Calculated properties

## rhombohedral InScZnO₄ (indium scandium zinc oxide) (space group R3m), under an applied pressure of 12 GPa
MACE-MPA-0 (machine-learned potential) results
volume: 12.1 A^3/atom

## monoclinic TaNbO₅ (tantalum niobium oxide) (space group P2₁/m), under an applied pressure of 8 GPa
DFT (PBEsol) results
volume: 13.3 A^3/atom

## monoclinic Y₆ScAlN₈ (yttrium scandium aluminum nitride) (space group P2/m)
DFT (PBEsol) results
volume: 13.2 A^3/atom

## rhombohedral Li₂NbBiO₆ (lithium niobium bismuth oxide) (space group R3), ε_biax = -3% in the (0001) plane
DFT (PBEsol) results
volume: 11.2 A^3/atom

## Li4SnH4 (space group I4/m), on the lattice of Li4VH4
DFT-LDA results
DOS near E_F (about ±0.2 eV): 0.168 states/eV per atom

## cubic Ba₂SnTiO₆ (barium tin titanium oxide) (space group Fm3̄m), ε_biax = +2% in the (001) plane
GW (G0W0@PBE) results
calculated band gap: 3.96 eV

## sylvite (muriate of potash)
r2SCAN meta-GGA results
volume: 31.1 A^3/atom
observed: volume = 31.08 Å³/atom (298 K, diffraction)

## monoclinic GaBiAl₂O₆ (gallium bismuth aluminum oxide) (space group Pm)
DFT (PBEsol) results
ΔH_f: -2.23 eV atom⁻¹